Simulation summary

[r2SCAN] CsSrN₉ (C2/c), neutral vacant strontium site (Va_Sr), simulation box of 44 atoms: mean outward displacement of first-shell atoms from the defect site = 0.394 Å, maximum displacement of a host atom from its unrelaxed position = 0.791 Å
[r2SCAN] Mg₂Cd₂PdPtCu₆ (R3m): DOS near EF (about ±0.4 eV) = 0.292 states/eV per atom, ΔH_mix relative to Mg₄PdPtCu₆ (R3̄m) and Cd₄PdPtCu₆ (R3̄m) = -13.10 meV/atom
[HSE06] Sc2Cu2Bi (P4/mbm), (101) surface, 5.0 Å film: computed energy gap = 0.0 eV
[HSEsol] La5PSb4 (I4/mmm), (110) surface, 12.7 Å film (remark: doubtful: it includes the strain energy of another functional's geometry): surface energy γ = 0.6 J/m^2
[r2SCAN] Sr₂Ag₂Zn (C2/m): DOS near EF (about ±0.4 eV) = 0.522 states/eV per atom, polycrystalline shear modulus in the Voigt-Reuss-Hill approximation = 15.65 GPa, E_VRH = 41.12 GPa, ν_VRH = 0.314, longitudinal sound speed in the polycrystalline material = 3.207 km/s, vt (polycrystal) = 1.672 km/s
[HSEsol] Cs₂AgAuCl₂Br₄ (I4/mmm): computed energy gap = 1.5 eV
[HSE06] Mn₂FeGaC (P2/m), germanium dopant on a carbon site (Ge_C), on 1 of 6 sublattice sites: DOS near EF (about ±0.4 eV) = 0.312 states/eV per atom, spin polarization ratio near the Fermi energy = -17.65 %, cell spin magnetic moment = 56.55 μB, largest atomic spin magnetic moment = 3.812 μB
[PET-MAD-S 1.6 (machine-learned potential)] K4CdBi2 (R-3m): K0 = 12 GPa
[HISS] HgZn₃Se₄ (P3m1), (112̄0) surface plane, 4.1 Å thick: computed minimum direct energy gap = 3.520 eV
[PBEsol] alpha-Zr₂N₂S: volume per atom = 14 Å^3/atom; vs observed: volume 14.43 Å³/atom (diffraction)
[vdW-DF-cx] GaAl₃N₂As₂ (P1): DOS near EF (about ±0.4 eV) = 0.064 states/eV per atom
[SCAN] Ba₂Ga₂O₅ (C2/m): electron effective mass = 0.36 m_e
[PBEsol] Sc₃NiZn₂ (Cmmm), (010) surface plane, 13.7 Å thick: E_vac − EF = 4.0 eV
[HSE06] Pd, substitutional yttrium (Y_Pd), on 1 of 27 sublattice sites: DOS near EF (about ±0.4 eV) = 1.180 states/eV per atom
[PBEsol] BaCaBiBr (R3̄m), (101̄1) surface plane, 9.0 Å thick: ionization potential (IP) = 3.7 eV
[r2SCAN+D3(BJ)-ATM+SOC] SrPtCuAl₅ (Imm2), (010) surface plane, 14.6 Å thick: computed energy gap = 0.0 eV
[r2SCAN] Mg₆ZnGa (Amm2): unit cell dimension a = 4.858 Å, cell length b = 6.388 Å, unit-cell edge length c = 10.40 Å
[HSE03] Ga4BNP4 (Cm), (010) surface, 5.4 Å film: computed minimum direct energy gap = 1.113 eV
[r2SCAN] Zr3O (R-3c), B substituting for O, 1 in 8: unit cell dimension a = 5.668 Å, unit-cell edge length c = 15.75 Å, average distance from the impurity site to the 6 nearest atoms = 2.335 Å, relative change in volume per atom = 1.444 %
[HSE06] Cs₃H₂F (I4/mmm), (100) surface plane, 6.5 Å thick: computed energy gap = 2.4 eV
[HSE06] Sc₃ZnGa₃Ge₂ (P6̄2m), (101̄0) surface plane, 11.8 Å thick: DOS near EF (about ±0.2 eV) = 0.320 states/eV per atom
[PBEsol+DMFT] ZrPd₂In (P4/mmm): computed energy gap = 0.0 eV; vs observed: ZrPd2In (Heusler, Fm-3m): band gap 0 eV (a metal, no gap)
[r2SCAN+rVV10] CoCu₂Al (C2/m), (010) surface plane, 4.0 Å thick (remark: doubtful): DOS near EF (about ±0.2 eV) = 0.390 states/eV per atom
[r2SCAN] Cu2InAlO4 (Pmma), neutral O vacancy (next to 2 Al, 1 Cu and 1 In), 32-atom cell: mean outward displacement of first-shell atoms from the defect site = -0.058 Å, maximum displacement of a host atom from its unrelaxed position = 0.847 Å
[PBEsol] GdMnSi (P4/nmm): volume per atom = 18 Å^3/atom
[AM05] ZnN₆ (C2), magnesium dopant on a zinc site (Mg_Zn), on 1 of 6 sublattice sites (remark: doubtful: it includes the strain energy of another functional's geometry): substitution energy = -2.0 eV
[HSE12s] CsCo₂S₂ (I4/mmm): computed energy gap = 0.0 eV
[PBEsol] Zr₃Au (P4/mmm), (110) surface plane, 9.0 Å thick: DOS near EF (about ±0.2 eV) = 1.350 states/eV per atom
[TASK] Bi₂Ge₃O₉ (P6₃/m): computed maximum gap around the Fermi energy = 4.940 eV, computed gap between the highest occupied and lowest unoccupied levels = 4.940 eV
[r2SCAN] In₂Se (P3̄m1), (0001) surface plane, 11.1 Å thick: mean nearest-neighbour distance = 2.951 Å, separation of the film's two opposite outermost atomic planes = 9.019 Å, shortest nearest-neighbor distance = 2.929 Å
[r2SCAN] Hf₂NiC (Cmcm), (110) surface plane, 9.8 Å thick: mean nearest-neighbour distance = 2.272 Å, separation of the film's two opposite outermost atomic planes = 9.248 Å, shortest nearest-neighbor distance = 2.086 Å
[r2SCAN] La₂Y₂Ge₂O (I4/mmm), (100) surface plane, 9.1 Å thick: DOS near EF (about ±0.2 eV) = 0.857 states/eV per atom